DFT results

Compound	Space group	Theory	Remark	Cell volume per atom [Å3/atom]	lab value
ZrSr2O4	Pbam, orthorhombic	PBEsol	-	14.7	-
In2AuBaGe	I4mm, tetragonal	r2SCAN+SOC	-	25.8	-
CaCu3AuAl8	C2/m	PBEsol	-	15.6	-
SbAs5S3Se6	Cm	rev-vdW-DF2	-	23.0	-
Nb4CoRu3Al2	C2	r2SCAN	-	15.8	-
CuPdSrAsSb	P4/nmm, tetragonal	r2SCAN	-	21.1	-
NbCuK2S4	Fddd, orthorhombic	PBEsol	-	25.5	volume 26.50 Å³/atom (diffraction)
V2BaF6	P-31m, trigonal	HSE06	not the ground state	16.4	-
V2Ti3C5	C2/m, monoclinic	r2SCAN+rVV10	-	9.6	-
WVO5	P4/n, tetragonal	PET-OMat-S (machine-learned potential)	-	15.1	-
ordered In0.6Al0.4Sb	Imm2, orthorhombic	r2SCAN	-	32.7	-
AuAg2RbSe2	C2/m, monoclinic	vdW-DF	doubtful: it relaxed to a cell whose proportions differ from the given one's by over 8%	31.4	-